Calculated properties

LaTiSc2O6 [I-42m] by DFT (PBE) -> largest spin moment on one atom 0.819 μB
Na4Fe3O6 [C2/m] by PBE+U -> largest spin moment on one atom 3.670 μB
Cu3MnRhO5 [P2/m] by PBE+U -> largest spin moment on one atom 4.200 μB
Li$_3$Co$_4$NbO$_8$ [C2/m] by PBE+U -> largest spin moment on one atom 2.690 μB
MnTe [P63/mmc] by HSE06 hybrid DFT (remark: not the ground state) -> largest spin moment on one atom 4.272 μB [expt.: ordered moment = 4.62 μB (for Mn, at 2 K, by neutron diffraction, on a single crystal)]
cubic perovskite KNiF$_3$ [Pm$\bar{3}$m] by r2SCAN meta-GGA (remark: not the ground state) -> largest spin moment on one atom 1.800 μB [expt.: ordered moment = 2.2 μB (perovskite, for Ni)]
RbFeBr$_4$ [P4/mmm] by DFT-LDA -> largest spin moment on one atom 3.333 μB
BaMn$_3$Sn$_4$O$_{12}$ [Im$\bar{3}$] by r2SCAN meta-GGA -> largest spin moment on one atom 4.550 μB
K$_2$CuCl$_4$ [P4/mmm] by optB88-vdW (remark: not the ground state) -> largest spin moment on one atom 0.435 μB
Cu2CoSn [Fm-3m] by r2SCAN meta-GGA -> largest spin moment on one atom 1.505 μB
CaMnF$_4$ [I4/mcm], under biaxial strain of +2.4% in the (001) plane, other dimensions fixed by r2SCAN meta-GGA -> largest spin moment on one atom 4.212 μB
TaReSe3Te [P3m1], at 3 GPa by SCAN (remark: doubtful) -> largest spin moment on one atom 0.533 μB
Hg$_2$V$_2$OF$_6$ [I4$_1$/amd] by r2SCAN meta-GGA -> largest spin moment on one atom 2.260 μB
MnCl$_3$, freestanding sheet, constrained to the TiCl$_3$ lattice by HSE06 hybrid DFT -> largest spin moment on one atom 4.067 μB
CeAuSb2 [P4/nmm] by DFT (PBE) -> largest spin moment on one atom 0.502 μB [expt.: ordered moment = 1.8 μB (for Ce, give or take 0.2, the amplitude of a sinusoidal spin-density wave, at 2 K, by neutron diffraction, on a single crystal)]
LiFeBO$_3$ [Cc] by PBE+U -> largest spin moment on one atom 3.740 μB
molysite (FeCl$_3$) by r2SCAN meta-GGA -> largest spin moment on one atom 3.947 μB [expt.: ordered moment = 4.3 μB (for Fe, 4.2 K)]
NiPtF$_6$ [R$\bar{3}$], biaxial ε$_∥$ = -0.75%, (0001) plane by LDA+U -> largest spin moment on one atom 1.711 μB
Ni2Si2O7 [C2/m] by r2SCAN meta-GGA -> largest spin moment on one atom 1.190 μB
Hf$_3$CrMn$_2$ [Fd$\bar{3}$m] by DFT (PBE) -> largest spin moment on one atom 1.190 μB
Na$_2$MnP$_2$O$_8$ [P4bm] by PBE+U -> largest spin moment on one atom 2.750 μB
V$_3$Pd$_2$O$_9$ [Cc] by PBE+U -> largest spin moment on one atom 1.020 μB
Cd$_2$AsVO$_6$ [Cmc2$_1$] by PBE+U -> largest spin moment on one atom 1.870 μB
ScBi$_2$FeO$_6$ [R3], biaxial ε$_∥$ = +1.5%, (0001) plane by PBEsol+U (remark: not the ground state) -> largest spin moment on one atom 4.238 μB